First-principles data

crystal	symmetry	system	functional	remark	result	measured
MnRuAs2	Pmn21	-	DFT-r2SCAN	-	calculated band gap 0.0 eV	-
LiSiB	P63mc	-	DFT-HSE06	-	net spin moment 0.0 Bohr magnetons per atom	-
InS	P63/mmc	-	vdW-DF3-opt2	-	volume 27 Å³/atom	InS (Pnnm): volume 23.29 Å³/atom (diffraction)
Nb₂GeC MAX phase	-	-	DFT-r2SCAN	-	net spin moment 0.0 Bohr magnetons per atom	-
hexagonal LaMgPd(112̄0)	No. 189	-	DFT-PBEsol	-	surface energy 1.0 J/m^2	-
monoclinic Pd₄AuB(101̄)	No. 12	-	DFT-r2SCAN	on (10−1), next to Pd	energy barrier for H₂S dissociation from the molecularly adsorbed state (r²SCAN) 0.25 eV; r2SCAN saddle-point energy for H₂S dissociation -0.636 eV; r2SCAN energy of H₂S fragments coadsorbed on neighboring sites -1.56 eV	-
GdIr3B2	P6/mmm	(10-11) surface	RPBE	relaxed again to a c axis 7% longer than its try's	DFT-RPBE adsorption energy E_ads of H -0.93 eV; DFT-RPBE adsorption energy E_ads of S -2.067 eV; ΔE_H* − ΔE_S* (RPBE) 1.14 eV	-
ScGa	Cmcm	-	r2SCAN+rVV10	-	shear modulus G 52 GPa; elastic modulus 130 GPa	-
B19 MoRh	-	-	DFT-r2SCAN	-	K0 287 GPa	-
LiAuS	Fddd	-	r2SCAN+rVV10	-	calculated smallest direct gap 1.63 eV	-
HfZr2Mn8Al	P3m1	(11-22) surface	DFT-r2SCAN	-	surface energy 1.9 J/m^2	-
tetragonal Ba₂SrTi₂O₇(001)	No. 139	-	DFT-r2SCAN	-	IP 3.3 eV	-
gamma-Ca2SiO4	Pnma	-	DD-RSH-CAM	-	calculated band gap 8.2 eV	-
orthorhombic Ba₃SnO₄(301)	No. 31	-	DFT-r2SCAN	may be polar	surface energy 0.5 J/m^2	-
Y4Ga2N	I4/mmm	-	DFT-PBEsol	with most of the surface rearranged	surface energy weighted by Wulff facet area fractions 1.08 J/m^2; percentage of total facet area from the dominant form in the equilibrium morphology 39 %; flatness of the equilibrium crystal shape 1.425; particle elongation (Gibbs–Wulff construction) 1; equilibrium crystal shape (ECS) sphericity Ψ 0.92; formation energy at a particle size of 5 nm -0.680 eV atom⁻¹	-
hexagonal LiBaAs	No. 187	-	r2SCAN+rVV10	another defect is cheaper	minimum anti-site pair energy 2.92 eV	-
tetragonal CaCu₂Ge₂	No. 139	-	DFT-r2SCAN	-	ρ 6.02 g/cc; decomposition energy (negative if stable) -46 meV per atom; energy of cohesion 3.94 eV atom⁻¹; density of states at the Fermi level 0.30 per eV per atom	-
Y2CdGe2	P4/mbm	-	DFT-r2SCAN	-	K0 80 GPa	-
quadruple perovskite CaCu₃Mn₄O₁₂	-	-	DFT-r2SCAN	-	ρ 5.76 g/cc; decomposition energy (negative if stable) -5 meV per atom; energy of cohesion 4.85 eV atom⁻¹	-
γ′-Ni₃Ga(111)	-	-	DFT-r2SCAN	-	vacuum work function 4.8 eV	-
Ca7AlMo8O32	P1	-	DFT-r2SCAN	-	largest local moment 0.37 μ_B; magnetisation μ0M 0.00 T; lowest energy among non-FM spin configurations, referenced to FM -3 meV per magnetic atom	-
rhombohedral SbSiTe₃	No. 148	-	r2SCAN+rVV10	-	volume 33 Å³/atom	-
hexagonal Be	No. 194	-	r2SCAN+rVV10	-	volume 8 Å³/atom	volume 8.11 Å³/atom (diffraction)
tetragonal Hf₄NiIr	No. 97	-	DFT-r2SCAN	-	calculated band gap 0.0 eV	-
C14 Laves phase Mg₂Cu₃Si(112̄2)	-	-	DFT-r2SCAN	-	vacuum work function 4.2 eV	-
Sc5SbSe4	Immm	(010) surface	r2SCAN+rVV10	-	vacuum work function 3.1 eV	-
RbK2ScV2O8	P-3m1	-	DD-r2SCANH with spin-orbit coupling	-	calculated band gap 6.2 eV	-
trigonal In₃Te₄	No. 164	-	rev-vdW-DF2	-	ρ 5.64 g/cc; decomposition energy (negative if stable) 61 meV per atom; density of states at the Fermi level 0.58 per eV per atom	-
cubic Pd₂ZrIn(331)	No. 225	-	DFT-r2SCAN	-	vacuum work function 4.3 eV	-
orthorhombic CsLuCdSe₃	No. 63	neutral Se vacancy, Se-rich	r2SCAN+rVV10	-	formation enthalpy 2.6 eV	-
10H-ZnS	P63mc	(11-20) surface	DFT-r2SCAN	-	IP 6.3 eV	ZnS (phase not stated): ionisation energy 7.5 eV
orthorhombic BaNb₂O₆	No. 51	-	DFT-HSE06	-	calculated smallest direct gap 3.95 eV; calculated band gap with SOC 3.31 eV; ρ 5.53 g/cc; decomposition energy (negative if stable) 35 meV per atom	BaNb2O6 (phase not stated): density 5.44 g/cm³; BaNb2O6 (C2221): band gap 3.84 eV (powder, diffuse reflectance)